In the lab, InSe (P-6m2) shows a band gap of 1.31 eV (4 K, near-band-edge photoluminescence peak). Calculations on epsilon-InSe (P-6m2) with rev-vdW-DF2 yield a calculated band gap of 0.1 eV.
With r2SCAN, we obtain for the La₁₁Se₁₂S₄(001) surface (P4̄) (remark: on (001), N next to La, H to S) a final-state energy for NH₃ dissociation onto adjacent sites (r2SCAN) of 0.24 eV.
With PBEsol, we obtain for Rh₂TiIn (C2/m) a compression modulus of 192 GPa.
With r2SCAN, we obtain for P_S in Cs₂PdSi₅Se₄S₈ (I4/mcm) a width of the acceptor-related luminescence band at room temperature of 0.35 eV.